Simulation summary

Crystal & Symmetry & System & Theory & Result & expt. \\
\hline
V$_{2}$Al & Cmcm, no. 63 & (010)-plane biaxial strain: +3% & r2SCAN & lattice constant a 4.378 Å; lattice constant b 9.034 Å; unit-cell edge length c 4.286 Å; ρ 5.049 g/cc; mean distance to the closest neighbouring atom 2.574 Å; shortest V–neighbor distance in the first coordination shell 2.555 Å & - \\
CaMg$_{2}$P$_{2}$ & P$\bar{3}$m1, no. 164 & - & r2SCAN & lattice constant a 4.228 Å; unit-cell edge length c 6.952 Å; ρ 2.324 g/cc; mean distance to the closest neighbouring atom 2.651 Å; shortest Ca–neighbor distance in the first coordination shell 3.014 Å; longest Ca–X distance (X = first-shell neighbor) 3.014 Å & - \\
TaMoRu₃Pt₃ & P6̄m2 & - & r2SCAN & lattice constant a 5.549 Å; unit-cell edge length c 4.415 Å; ρ 16.44 g/cc; mean distance to the closest neighbouring atom 2.724 Å & - \\
Ga$_{2}$AlN$_{2}$P & Imm2, no. 44 & (100)-plane biaxial strain: +0.5% & HSE06 & lattice constant a 3.377 Å; lattice constant b 10.18 Å; unit-cell edge length c 4.813 Å; ρ 4.524 g/cc; mean distance to the closest neighbouring atom 1.994 Å; shortest Ga–neighbor distance in the first coordination shell 1.971 Å & - \\
BiAsO$_{4}$ (bismuth arsenate) & Pbcn, no. 60 & - & r2SCAN & lattice constant a 4.907 Å; lattice constant b 12.15 Å; unit-cell edge length c 5.296 Å; ρ 7.321 g/cc; mean distance to the closest neighbouring atom 1.822 Å; mean Bi–neighbor distance (8 nearest neighbors) 2.484 Å & BiAsO4 (phase not stated): density 7.14 g/cm³ \\
Sn6SiO8 & F-43m & at 5 GPa & HSE06 & lattice constant a 10.05 Å; ρ 5.673 g/cc; mean distance to the closest neighbouring atom 1.924 Å; shortest Si–neighbor distance in the first coordination shell 1.631 Å; longest Si–X distance (X = first-shell neighbor) 1.631 Å; volume strain ε$_{V}$ -9.068 % & - \\
ZnIn2S2Se2 & P1 & at 8 GPa & HSE06 & lattice constant a 5.341 Å; lattice constant b 5.379 Å; unit-cell edge length c 6.615 Å; ρ 5.514 g/cc; mean distance to the closest neighbouring atom 2.365 Å; shortest Se–neighbor distance in the first coordination shell 2.404 Å & - \\
calcite calcium carbonate & - & - & r2SCAN & lattice constant a 5.021 Å; unit-cell edge length c 16.96 Å; ρ 2.693 g/cc; mean distance to the closest neighbouring atom 1.506 Å; shortest Ca–neighbor distance in the first coordination shell 2.363 Å; longest Ca–X distance (X = first-shell neighbor) 2.363 Å & a = 4.99, c = 17.04 Å (calcite), density 2.71 g/cm³ (calcite, at STP) \\
M'-yttrium tantalate & P2/c, no. 13 & (100)-plane biaxial strain: -1% & r2SCAN & lattice constant a 5.148 Å; lattice constant b 5.405 Å; unit-cell edge length c 5.252 Å; ρ 7.634 g/cc; mean distance to the closest neighbouring atom 1.971 Å; shortest Y–neighbor distance in the first coordination shell 2.281 Å & YTaO4 (M' monoclinic, P2/c): density 7.55 g/cm³ (lightly doped phosphor); YTaO4 (P2/c): a = 5.109, c = 5.296 Å (powder, synchrotron X-ray diffraction, on the paper's own axes) \\
Mn2RhB2 & Cmmm & - & r2SCAN & lattice constant a 2.976 Å; lattice constant b 10.94 Å; unit-cell edge length c 3.075 Å; ρ 7.774 g/cc; mean distance to the closest neighbouring atom 2.057 Å; shortest Rh–neighbor distance in the first coordination shell 2.253 Å & - \\
1T-TaSe2 & P-3m1 & +2% uniaxial strain along [1-100] & r2SCAN+D3(BJ) & lattice constant a 3.531 Å; unit-cell edge length c 6.253 Å; ρ 8.435 g/cc; mean distance to the closest neighbouring atom 2.592 Å; shortest Ta–neighbor distance in the first coordination shell 2.592 Å; longest Ta–X distance (X = first-shell neighbor) 2.602 Å & unstrained TaSe2 (1T, P-3m1): a = 3.477, c = 6.272 Å, density 8.569 g/cm³ \\
ordered LaRuGe$_{0.5}$Si$_{0.5}$ & P4mm, no. 99 & - & r2SCAN & lattice constant a 4.291 Å; unit-cell edge length c 7.134 Å; ρ 7.341 g/cc; mean distance to the closest neighbouring atom 2.662 Å; shortest Ge–neighbor distance in the first coordination shell 2.512 Å; longest Ge–X distance (X = first-shell neighbor) 2.512 Å & - \\